Formula; Space group; Case; Method; Result; experiment
Ge₇SSe₃Te₃; Cm; Al on the Ge site (AlGe) (site 2 of 7), substitution level 1/28; r²SCAN; "lattice parameter a 7.648 angstrom; b-axis length 4.025 angstrom; length of lattice vector c 23.16 angstrom; avg. dopant–NN distance (6 neighbors) 2.819 angstrom; change in cell volume per atom -0.900 %"; -
CoNb₃S₆; P6₃22; -; r²SCAN; "lattice parameter a 5.760 angstrom; length of lattice vector c 11.66 angstrom"; a = 5.76, c = 11.86 Å (single crystal, single-crystal X-ray diffraction)
Zr₂GaN; P6₃/mmc; -; r²SCAN; "lattice parameter a 3.264 angstrom; length of lattice vector c 13.97 angstrom"; -
TaW3N4; Pmm2; Mo substituting for W (site 2 of 3), 1 in 12; r²SCAN; "lattice parameter a 2.875 angstrom; b-axis length 2.882 angstrom; length of lattice vector c 9.964 angstrom; avg. dopant–NN distance (6 neighbors) 2.227 angstrom; change in cell volume per atom -0.016 %"; -
Mo₃N₂; R3̄m; -; r²SCAN; "lattice parameter a 2.851 angstrom; length of lattice vector c 23.88 angstrom; crystallographic density Dx 9.361 g/cm³; average nearest-neighbor distance ⟨dNN⟩ 2.146 angstrom; closest atom–atom distance 2.134 angstrom"; -
Nb₂C; P3̄m1; Mg on the Nb site (MgNb), substitution level 1/18; r²SCAN; "lattice parameter a 3.135 angstrom; length of lattice vector c 4.979 angstrom; avg. dopant–NN distance (3 neighbors) 2.297 angstrom; change in cell volume per atom 0.129 %"; -
Ba2CaFeO6; Fm-3m; -; r²SCAN; lattice parameter a 8.226 angstrom; -
Hf3S2SeTe3; Cm; -; r2SCAN+D3(BJ); "lattice parameter a 14.91 angstrom; b-axis length 3.815 angstrom; length of lattice vector c 9.150 angstrom"; -
HfMnAu4; P4/mmm; Zr substituting for Hf, 1 in 4; r²SCAN; "lattice parameter a 3.493 angstrom; length of lattice vector c 8.730 angstrom; avg. dopant–NN distance (10 neighbors) 2.903 angstrom; change in cell volume per atom 0.329 %"; -
K₃CuC₄N₄; R3c; B on the C site (BC) (2-fold site), substitution level 1/8; r²SCAN; "lattice parameter a 9.957 angstrom; length of lattice vector c 16.48 angstrom; mean dopant–nearest-neighbour distance 1.278 angstrom; change in cell volume per atom 3.079 %"; -
low cristobalite (SiO₂); -; -; HSE; "lattice parameter a 5.070 angstrom; length of lattice vector c 7.086 angstrom; crystallographic density Dx 2.191 g/cm³; average nearest-neighbor distance ⟨dNN⟩ 1.609 angstrom; closest atom–atom distance 1.609 angstrom"; a = 4.973, c = 6.926 Å (diffraction), density = 2.26 g/cm³ (cristobalite, X-ray density, phase in fly ash sintered at 1200 C, X-ray diffraction)
WPt3; P63/mmc; -; r²SCAN; "lattice parameter a 5.528 angstrom; length of lattice vector c 4.618 angstrom"; -
Mn₂AlSi; P4/mmm; -; GGA-PBEsol; "lattice parameter a 2.875 angstrom; length of lattice vector c 5.578 angstrom"; -
HfSiO₄; I4₁/amd; Ag on the Si site (AgSi), substitution level 1/6; HSE; "lattice parameter a 6.584 angstrom; length of lattice vector c 6.033 angstrom; avg. dopant–NN distance (4 neighbors) 1.952 angstrom; change in cell volume per atom 2.154 %"; -
rhombohedral BaBiO₃; -; -; HSE; "lattice parameter a 6.176 angstrom; length of lattice vector c 14.93 angstrom; crystallographic density Dx 7.964 g/cm³; average nearest-neighbor distance ⟨dNN⟩ 2.250 angstrom; avg. distance from Bi to its 6 NNs 2.207 angstrom"; "a = 6.179, c = 15.039 Å (diffraction); BaBiO3 (orthorhombic): density = 7.88 g/cm³"
Mn₂Co₄AlGe; R3̄m; Fe on the Mn site (FeMn), substitution level 1/8; GGA-PBEsol; "lattice parameter a 3.988 angstrom; length of lattice vector c 19.54 angstrom; avg. dopant–NN distance (8 neighbors) 2.426 angstrom; change in cell volume per atom 0.038 %"; -